Simulation summary

Compound; Symmetry; System; Theory; Remark; Result; measured
LaI3; Cmcm; -; r2SCAN+rVV10, averaged at 300 K; -; average hole effective mass 0.69 m_0; -
BaZn4As2; Cmmm; -; r2SCAN+rVV10; -; V/N 20.0 Å³/atom; -
NiScSi3; Cmmm; -; r2SCAN; -; "maximum phonon frequency ω_max at the Gamma point (no NAC) 492 cm^-1; frequency of the lowest-lying optical mode 102 cm^-1; Sc vibrational wavenumber (in phase with its own images) 195 cm^-1"; -
InTe; C2/m; -; r2SCAN+rVV10; -; formation enthalpy -0.38 eV per atom; InTe (I4/mcm): formation enthalpy = -17.2 kcal/mol (298 K)
Al3Sc5O12; Ia-3d; -; HSE06; -; calculated minimum direct band gap 5.56 eV; -
ordered Mg0.6Hg0.4; P4/mbm; -; PBE; -; V/N 22.5 Å³/atom; -
antiperovskite Na3HTe; -; carriers: holes; PBEsol, with HSE06's band energies; -; "μp along the axis of maximum hole mobility, from full matrix elements 7 cm2/V·s; product of the hole mobility and the 3/2 power of the relative DOS effective mass 40 cm2/V·s; momentum relaxation time τm for holes 5 fs; percentage of hole resistivity due to acoustic phonon scattering (rounded to the nearest 5%) 0.0 %; HSE06 valence-band density-of-states mass 3.16 m_0"; -
Cu2Sb; I4/mmm; -; r2SCAN; -; formation enthalpy 0.03 eV per atom; Cu2Sb (P4/nmm): formation enthalpy = -2.74 kcal/mol, or -0.0396 eV/atom (298 K)
BiNaF6; R-3; -; r2SCAN; without LO-TO splitting; highest phonon wavenumber at q = 0 (without LO–TO splitting) 563 cm^-1; -
Hg2P2Se6; R-3; -; a calculation of effective masses (r2SCAN on HSE06+D3's structure, without spin-orbit coupling); -; magnitude of the exchange splitting of the valence band edge 0.00 eV; -
AlCsO2; Fd-3m; -; DD-r2SCANH with spin-orbit coupling; -; calculated E_gap 8.04 eV; -
PbTeO3; P2_1/m; -; PBE; -; V/N 19.0 Å³/atom; PbTeO3 (C2/c): volume = 17.46 Å³/atom (295 K, diffraction)
Al2GaNi2Si; I-42d; -; r2SCAN; -; magnetic moment 0.00 Bohr magnetons per atom; -
orthorhombic CdP2; -; -; r2SCAN+rVV10 with independent particles and HSE06's gap, where absorption reaches 1 per μm; by direct transitions alone, 0.39 eV above the indirect gap; photon energy at which the absorption coefficient reaches 1 μm⁻¹ 2.50 eV; -
SnBa2CsS4Cl; P2_1/c; -; r2SCAN+rVV10; -; magnetic moment 0.00 Bohr magnetons per atom; -
BiLuTe; P4/nmm; -; r2SCAN+rVV10; -; "spectral width of the hyperbolic region 1.38 eV; CIELAB chroma 11; color coordinate L* 64; a* 9; b* value -8; plasma energy (minimum over polarisation directions) 1.23 eV"; -
K2O2; Cmce; -; r2SCAN; -; "electron effective mass for density of states calculations 1.83 m_0; effective electron mass mn* in the direction of lowest mass 0.75 m_0; largest principal value of the conduction-band effective mass tensor 1.95 m_0; energy of the next band above the CBM at the same k-point, relative to the CBM 1.56 eV; m*_DOS,h 9.16 m_0; lowest hole effective mass in any crystal direction 6.39 m_0"; -
NaCl-type YTe; -; at: X; PBEsol, harmonic; -; "PBEsol frequency of the lowest zone-center optical mode (imaginary given as negative) 177 cm^-1; PBEsol maximum zone-center phonon frequency without the nonanalytic term 177 cm^-1; min ωph(q) over cell-doubling q (PBEsol, < 0 if imaginary) -23 cm^-1; PBEsol frequency of the most unstable phonon mode (negative, or 0 if no mode is unstable) -23 cm^-1; highest phonon frequency calculated with PBEsol 178 cm^-1; ω_min(X) from PBEsol (negative if imaginary) -23 cm^-1"; -
LiMoS2; P-1; -; r2SCAN+rVV10; -; "D_calc 4.55 g/cm³; ΔE vs. competing phases 3 meV per atom; atomisation energy per atom 4.60 eV per atom"; -
ZnGa3TiN5; C2221; -; r2SCAN; -; V/N 11.6 Å³/atom; -
NiPtP4; P21/c; -; r2SCAN; -; V/N 14.6 Å³/atom; -
RbBrF2; C2/m; -; r2SCAN+rVV10; -; "D_calc 3.92 g/cm³; atomisation energy per atom 2.92 eV per atom"; -
MgBa2Si; P4/nmm; -; linear response in PBEsol; -; electron-phonon mass enhancement parameter λ 0.25; -
ThOs2; Fd-3m; -; PBEsol; -; "logarithmically averaged phonon energy ħω_log 9.7 meV; London magnetic penetration depth of the defect-free crystal 91 nm; clean-limit coherence length 46 nm; relative spread of the superconducting gap Δk across the Fermi surface 54 %; λep⟨(ħω)²⟩ 113 meV²"; -
SrI2O6; Fdd2; -; r2SCAN+rVV10; -; "D_calc 4.83 g/cm³; ΔE vs. competing phases 32 meV per atom; atomisation energy per atom 3.61 eV per atom"; SrI2O6 (P-1): density = 5.05 g/cm³ (288 K)
SbCN3; R-3c; -; HSE06; -; low-frequency dielectric constant 15.0; -
TiPd2Te2; I-42d; -; r2SCAN; -; high-frequency dielectric constant ε∞ 18.71; -
LiBaF3; Pm-3m; -; r2SCAN; without LO-TO splitting; highest phonon wavenumber at q = 0 (without LO–TO splitting) 380 cm^-1; -
LaTlO2; R-3m; -; r2SCAN, of the electrons alone, at long wavelengths; -; "refractive index 2.432; birefringence 0.101"; -
cation-ordered rock-salt NbLi3O4; -; -; r2SCAN; -; magnetic moment 0.00 Bohr magnetons per atom; -
NiGeSe; F-43m; -; PBEsol; -; formation enthalpy -0.17 eV per atom; -
SnI2Cl6; I4/m; -; r2SCAN; -; "main component Vzz of the iodine EFG tensor 193.72 10²¹ V/m²; asymmetry parameter of the electric field gradient at the iodine site 0.08; highest ¹²⁷I NQR frequency 965.5 MHz"; -